According to rev-vdW-DF2, NbWMo2S8 (space group P3m1) has a density of states within about 0.4 eV of the Fermi energy of 0.186 states/eV per atom.
At the PBEsol level, a neutral Al-on-Ti antisite in Ti2Al5 (space group R-3m) (28-atom cell, Ti-rich) shows an E_f of -0.6 eV.
According to WC, ZrAlC2 (space group P4/mmm) has a density of states within about 0.2 eV of the Fermi energy of 0.598 states/eV per atom and an average electron speed at the Fermi level of 4.504 10⁵ m/s.
According to optB88-vdW, HfTaSe4 (space group P2/m) has a density of states within about 0.2 eV of the Fermi energy of 0.348 states/eV per atom.
According to PBEsol, the (11-20) ordered Mg0.5Zn0.5S0.5Se0.5 surface (space group P3m1) (6.0-Å-thick slab) has a valence band maximum below the vacuum level of 6.1 eV.
According to PBE, defect chalcopyrite CdIn2Te4 (space group I-4) (remark: doubtful) has a static k value of 13.
At the PBEsol level, the neutral O vacancy (Vac(O)) (next to 1 Nb and 2 V) in VNbO4 (space group Imm2) (calculated in a cell of 24 atoms) shows a density of states within about 0.4 eV of the Fermi energy of 0.333 states/eV per atom, a spin polarisation in the vicinity of the Fermi level of 60.13 %, a net spin magnetic moment per cell of 7.886 μB and a largest local spin magnetic moment μ_spin of 1.166 μB.
According to r2SCAN, a two-dimensional structure of PdBr2 (space group R-3m) (2 monolayers) has a vacuum work function of 5.6 eV.
According to LDA, the (010) ordered MgSe0.75Te0.25 surface (space group Cm) (6.4-Å-thick slab) has a theoretical E_gap of 2.4 eV.
According to rVV10, the (110) BaMnAu2 surface (space group P4/mmm) (9.7-Å-thick slab) has a vacuum work function of 2.9 eV.
At the optB88-vdW level, a two-dimensional structure of PVC2 (remark: doubtful) shows an EA of 6.1 eV.
According to PBE, the (100) LiBeP surface (space group P4/nmm) (7.2-Å-thick slab) has an EA of 2.8 eV.
At the PBEsol level, MgZn2CdO4 (space group Pm) shows a polycrystalline longitudinal sound velocity of 5.640 km/s, an isotropic aggregate VS of 2.482 km/s and a θD from elastic constants of 356.0 K.
At the PBE+D3(BJ) level, a two-dimensional structure of ordered W0.5Mo0.5S2 (space group C2/m) (1 monolayer) shows an average distance from each atom to its closest neighbor of 2.405 Å, a geometric thickness (center to center of the outermost atoms) of 3.143 Å, a lattice parameter along the a axis of 3.156 Å and a b-axis lattice constant of 5.468 Å.
At the LDA level, a two-dimensional structure of skippenite (Bi2Se2Te) (2 monolayers) shows a theoretical Eg^dir of 0.686 eV. As measured, bulk Bi2Se2Te (alloy, R-3m) has a band gap of 0.25 eV (ARPES at 10-80 K).
At the PW91 level, a neutral native Ge interstitial (Ge(i)) in ordered Sn0.5Ge0.25Si0.25 (space group P3m1) (calculated in a cell of 32 atoms) shows a theoretical gap between the highest occupied and lowest unoccupied levels of 0.000 eV.